- V3S4 [P63/m]: r2SCAN meta-GGA bulk modulus 58 GPa
- VNi6Al [P63/mmc]: r2SCAN meta-GGA net moment 0.0 μB per atom
- Pt2Ca2Ge [C2/c], (11-1) slab: r2SCAN meta-GGA surface energy 0.9 J/m²
- ThCu2K2Se4 [C2/m]: HSE06 hybrid DFT calculated band gap 1.6 eV
- Ga3In28ScO48 [P-1], (11-1) slab: r2SCAN meta-GGA surface energy 1.0 J/m²
- PtFe3Sb8 [P2/m]: r2SCAN meta-GGA shear modulus 48 GPa, Young's modulus 120 GPa
- Al2MgCaBa2F14 [C2/c], (310) slab: r2SCAN meta-GGA ionization potential 8.8 eV
- KAsO3 [P-1]: r2SCAN meta-GGA volume 18 Å³ per atom [measured: KAsO3 (P21/c): volume 17.18 Å³/atom (100 K, diffraction)]
- InBi6La17O36 [P1]: r2SCANh (remark: with spin-orbit coupling) energy above competing phases 86 meV/atom
- Nb4SnBa6O18 [R-3m]: HSE06 hybrid DFT calculated band gap 4.8 eV
- ThMn3Al2 [Cmmm], (110) surface: r2SCAN meta-GGA (remark: on the Mn side of (110), next to Al, Mn and Th) energy of N2's fragments side by side in r2SCAN -3.52 eV
- GaTi3C [Cmcm], isolated Mn solute atom: DFT (PBEsol) heat of solution of Mn 0.48 eV, heat of solution of Mn at saturation 0.98 eV, change of volume by one atom of Mn -4.4 Å³